crystal  symmetry  case  method  remark  result  measured
ordered In0.5Ga1.5O3  R3  -  CHGNet 0.3.0 (machine-learned potential)  -  volume 10.8 Å³ per atom  -
Ca2ZrHfO6  R3m  -  DFT-PBE  without LO-TO splitting  highest zone-center phonon frequency 832 cm⁻¹  -
CuGe2Zn3O6  P4mm  at 3 GPa  rev-vdW-DF2  -  change in volume -4.625 %  -
W3MoO12  P4mm  -1.6% biaxial strain in the (001) plane  DFT-PBE  -  strain normal to the (001) plane 2.311 %  -
Cd3MnAs2I2  P3m1  -  DFT-PBEsol  -  volume 31.9 Å³ per atom  -
B3NPAs  Cm  at 2.5 GPa  DFT-PBEsol  -  volume 10.2 Å³ per atom  -
Ga4AlP5  I-4m2  -  DFT-PBE  -  volume 20.9 Å³ per atom  -
Ge2SbInTe5  P3m1  -  DFT-PBEsol  doubtful: it includes the strain energy of another functional's geometry  formation energy -0.16 eV per atom  -
Sc2InGaO6  R32  R32-type order, 100% pairs of dissimilar atoms  optB88-vdW  -  mean electron effective mass 0.39 electron masses  -
VH  Fm-3m  keeping the NiH lattice  DFT-PBE  -  density of states within about 0.2 eV of the Fermi level 0.701 states/eV per atom; mean Fermi velocity 3.520 10⁵ m/s  -
V3S4  C2/m  -  DFT-PBEsol  -  volume 14.8 Å³ per atom  volume 15.62 Å³/atom (diffraction)
HfTiNb2Si4  Pm  +1.5% biaxial strain in the (100) plane  LAK  -  calculated band gap 0.00 eV  -